Calculated properties

γ-GaSe [R3m], Ge substituting for Ga (site 2 of 2), 1 in 14
functional: PBE+D3(BJ)
computed largest spacing between adjacent energy levels near the Fermi level: 0.400 eV
computed electronic gap between occupied and empty levels: 0.000 eV
observed: undoped GaSe (R3m): band gap 2.1 eV (Photoluminescence)

MgTe [P6422], neutral Te vacancy, 24-atom cell
functional: r2SCAN+D3(BJ)
computed largest spacing between adjacent energy levels near the Fermi level: 0.812 eV
computed electronic gap between occupied and empty levels: 0.812 eV
observed: undoped MgTe (F-43m): band gap 3.5 eV (quoted in the Experimental column of Table 1)

MoWS4 [P-6m2], neutral antisite W on the Mo sublattice, 24-atom simulation cell
functional: PBE0@PBE
computed largest spacing between adjacent energy levels near the Fermi level: 2.005 eV
computed electronic gap between occupied and empty levels: 2.005 eV
observed: undoped MoWS4 (alloy, P63/mmc): band gap 1.4 eV (photoluminescence at ambient conditions)

Al4Ga2PAs5 [P3m1], neutral antisite Ga on the As sublattice (site 4 of 5), 36-atom simulation cell
functional: PBEsol0
remark: doubtful: the moment doesn't fit the electron count, so bands are partly filled on this k-mesh
computed largest spacing between adjacent energy levels near the Fermi level: 0.482 eV
computed electronic gap between occupied and empty levels: 0.000 eV
net spin magnetisation per cell: 0.998 μ_B
maximum local spin moment: 0.175 μ_B

Si5C4Ge [I-4]
functional: HSE06@PBE
computed largest spacing between adjacent energy levels near the Fermi level: 1.650 eV
computed electronic gap between occupied and empty levels: 1.650 eV

Mg2GeSiO6 [R3]
functional: HSE06@PBE
computed largest spacing between adjacent energy levels near the Fermi level: 6.463 eV
computed electronic gap between occupied and empty levels: 6.463 eV

HfLi8O6 [R-3], substitutional N impurity at the O site, 8.33% N doping
functional: HSE06@PBE
computed largest spacing between adjacent energy levels near the Fermi level: 3.769 eV
computed electronic gap between occupied and empty levels: 2.144 eV
net spin magnetisation per cell: 1 μ_B
maximum local spin moment: 0.260 μ_B

SiO2 [C2], neutral O monovacancy (site 4 of 5), 24-atom simulation cell
functional: HSE06@PBE
computed largest spacing between adjacent energy levels near the Fermi level: 6.271 eV
computed electronic gap between occupied and empty levels: 6.271 eV
observed: undoped SiO2 (phase not stated): band gap 8.95 eV

tetragonal rutile SnO2
functional: hybrid DFT (HSE06)
computed largest spacing between adjacent energy levels near the Fermi level: 2.756 eV
computed electronic gap between occupied and empty levels: 2.756 eV
observed: band gap 3.5 eV (approximate)

SiGe [P3m1]
functional: B3LYP
remark: doubtful
computed largest spacing between adjacent energy levels near the Fermi level: 1.679 eV
computed electronic gap between occupied and empty levels: 1.679 eV
observed: Si0.5Ge0.5 (alloy, amorphous): optical gap 1.43 eV (film, hydrogenated a-Si,Ge:H, about 50 at.% Ge, magnetron sputtered, Tauc plot)

SnSi4C5 [R3m], substitutional Ge impurity at the Sn site, 1 in every 4 substituted
functional: HSEsol
computed largest spacing between adjacent energy levels near the Fermi level: 2.022 eV
computed electronic gap between occupied and empty levels: 2.022 eV

MoW3O12 [P4], substitutional N impurity at the O site (site 4 of 6), 8.33% N doping
functional: hybrid DFT (HSE06)
computed largest spacing between adjacent energy levels near the Fermi level: 0.429 eV
computed electronic gap between occupied and empty levels: 0.000 eV
net spin magnetisation per cell: 1 μ_B
maximum local spin moment: 0.542 μ_B